DFT results

PET-OMAD-S+D3(BJ) (machine-learned potential) run on monoclinic ordered InGa0.5Al0.5O3 (space group Cm, no. 8) finished: cell volume per atom = 11 Å³ per atom
rigid-ion Morse (force field) run on rhombohedral ZnSnO3 (zinc metastannate) (space group R32, no. 155), +2.4% (0001) biaxial strain finished: cell volume per atom = 12 Å³ per atom
revPBE run on tetragonal ZrO2 (zirconium dioxide) (space group P42/nmc, no. 137) finished: cell volume per atom = 12 Å³ per atom; vs experiment: volume 11.16 Å³/atom (diffraction)
PBE+D3(BJ) run on WAs2 (space group I4/mmm) finished: cell volume per atom = 17 Å³ per atom
DFT-PBE run on orthorhombic FeMnNi3Pd3 (space group Amm2, no. 38), -0.75% uniaxial strain parallel to [010] finished: cell volume per atom = 13 Å³ per atom
DFT-PBEsol run on SrHg2PAs (space group P4mm) finished: cell volume per atom = 27 Å³ per atom
MACE-MPA-0+D3(BJ) (machine-learned potential) run on monoclinic In2N7Sc4Y (space group Cm, no. 8) finished: cell volume per atom = 12 Å³ per atom
DFT-PBEsol run on α-gallium(III) oxide (space group R-3c, no. 167) finished: cell volume per atom = 10 Å³ per atom; vs experiment: Ga2O3 (C2/m): volume 10.44 Å³/atom (273 K, diffraction)